Simulation summary

| crystal | space group | system | method | volume [Å³ per atom] | experiment |
|---|---|---|---|---|---|
| B20 NiSi | P213 | - | PET-OMAD-S (machine-learned potential) | 11.2 | NiSi (Pnma): volume = 12.15 Å³/atom (diffraction) |
| WMoS3Se | Cm | - | r2SCAN+D3(BJ) | 18.6 | - |
| AlSc4Mg3 | No. 123 | - | DFT (r2SCAN) | 22.2 | - |
| TaSnSe2 | P-6m2 | - | DFT-PBEsol | 22.9 | - |
| Au3Nb | No. 129 | - | r2SCAN+SOC | 17.6 | - |
| CuRhHf2 | No. 123 | - | DFT-PBEsol | 16.6 | - |
| CuCdMg2S4 | No. 160 | - | hybrid DFT (HSE06) | 17.5 | - |
| SnPbSeTe | No. 10 | - | DFT-PBEsol | 29.7 | - |
| YCO | No. 12 | - | DFT-PBEsol | 13.8 | - |
| In2BNP2 | Cm | -1.5% uniaxial strain along [001] | DFT-PBEsol | 16.8 | - |
| Sn2HfS6 | No. 148 | - | HSE06+D3 | 23.5 | - |
| Ni4Fe | No. 71 | biaxially strained by +1.5% in the (100) plane | DFT-PBEsol | 10.8 | - |